Measurements on GaSe (P-6m2) find a work function of 5.2 eV (ultraviolet photoemission in ultrahigh vacuum). With DFT (PBE), we obtain for the (10-10) GaSe surface (P63/mmc) (9.8 Å slab) an E_vac − EF of 4.83 eV. Calculations on ZrCu2Cd (Fm-3m) with PW91 yield a density of electronic states g(E) within roughly 0.2 eV on either side of the Fermi level of 0.350 states/eV per atom and an average electron speed at the Fermi level of 5.310 10⁵ m/s. With DFT (r2SCAN), we obtain for BaGa2H2 (P-3m1) a density of electronic states g(E) within roughly 0.4 eV on either side of the Fermi level of 0.053 states/eV per atom. With DFT (PBEsol), we obtain for LuScFe4O8 (C2/m) (remark: not the ground state) a unit cell dimension a of 16.62 angstrom, a b-axis length of 3.380 angstrom and a lattice parameter c of 5.844 angstrom. Measurements on MgCuAl2 (Cmcm) find a formation enthalpy of -63.3 kJ/mol. Calculations on MgCuAl2 (Cmcm) with DFT (PBEsol) yield an E_form of -0.18 eV/atom. With PET-OMat-S (machine-learned potential), we obtain for PbVSe3 (P63/mmc) an E_form of -0.44 eV/atom. Calculations on In6Se5S (Cm) with MACE-MPA-0+D3(BJ) (machine-learned potential) yield a bulk modulus of 27 GPa. With DFT (PBE), we obtain for a nanosheet of Pb2SeSO6 an E_form of -1.06 eV/atom. Experiment gives SnO2 (P42/mnm) a = 4.737, c = 3.185 Å (tetragonal) and a density of 6.95 g/cm³ (cassiterite, single crystal). Calculations on rutile SnO2 with DFT (PBEsol) yield a unit cell dimension a of 4.762 angstrom, a lattice parameter c of 3.206 angstrom, a density of 6.886 g/cc, a mean NN distance of 2.062 angstrom and a minimum distance between any two atoms of 2.062 angstrom. With PET-OMAD-S (machine-learned potential), we obtain for a neutral In-on-Sn antisite in Nb6InSn (Pm-3) (32-atom cell, from the pure elements) a defect formation enthalpy ΔHf of 0.83 eV. Calculations on the (1 1 0) Cs2BrI surface (P4/mmm) (6.2 Å slab) with DFT (r2SCAN) yield a surface energy γ of 0.14 J m-2. Calculations on the (11-20) In4GaAs4Sb surface (R3m) (6.5 Å slab) with DFT (PBE) yield an E_vac − E_CBM of 4.51 eV. With SCAN, we obtain for N substituting for O in CuO (P42/mmc) (25% N) a density of electronic states g(E) within roughly 0.4 eV on either side of the Fermi level of 0.433 states/eV per atom. Calculations on V_Si (q = 0) (next to 4 Ge) in GeSi2C2Sn (P3m1) (cell size N_atoms = 36) with r2SCAN+SOC yield a density of electronic states g(E) within roughly 0.4 eV on either side of the Fermi level of 0.103 states/eV per atom. Calculations on Si_Sb in Al2AsSb (R3m) (x_Si = 25%) with DFT (PBEsol) yield a unit cell dimension a of 4.103 angstrom, a lattice parameter c of 20.68 angstrom, a mean distance between the dopant and its 4 nearest neighbours of 2.446 angstrom and a ΔV/V (per-atom volumes) of -3.537 %. With PBE0@PBE, we obtain for the (1 0 0) HfO2 surface (C2/m) (18.9 Å slab) an E_vac − E_VBM of 7.29 eV. With DFT (PBE), we obtain for Y2ScAlN4 (P2/m) a unit cell dimension a of 5.678 angstrom, a b-axis length of 3.268 angstrom, a lattice parameter c of 5.722 angstrom, a density of 5.105 g/cc, a mean NN distance of 2.265 angstrom and a cell angle beta (conventional cell) of 110.5 degrees. With PET-OMat-S (machine-learned potential), we obtain for the (1 0 0) TaWN2 surface (Imm2) (5.8 Å slab) a surface energy γ of 2.11 J m-2. Calculations on a sheet of 3R-NbSe2 (R3m) (2 layers) with DFT (LDA) yield a density of electronic states g(E) within roughly 0.2 eV on either side of the Fermi level of 0.854 states/eV per atom. Calculations on a neutral N vacancy (site 7 of 7) in Sc4In3N7 (Cm) (42-atom cell) with DFT (PBEsol) yield an average outward displacement of the defect's nearest neighbors of 0.055 angstrom and a displacement d_max of the most displaced host atom of 0.124 angstrom. Calculations on Ta2ZnS4 (P-3m1) with PBE+D3(BJ) yield an E_form of -0.98 eV/atom. With DFT (LDA), we obtain for Ga5AlSb6 (Pm) a calculated electronic band gap of 0.22 eV. Calculations on the (0 1 0) Bi2Sb2Te5Se surface (Cm) (8.6 Å slab) with DFT (PBE) yield a surface energy γ of 0.25 J m-2. Calculations on a neutral Ga-on-P antisite (next to 1 Al and 3 Ga) in GaAlP2 (R3m) (28-atom cell) with DFT (PBE) (remark: doubtful: the moment doesn't fit the electron count, so bands are partly filled on this k-mesh) yield a net spin magnetisation per cell of 1.778 μB and a maximum spin magnetic moment on a single atom of 0.208 μB.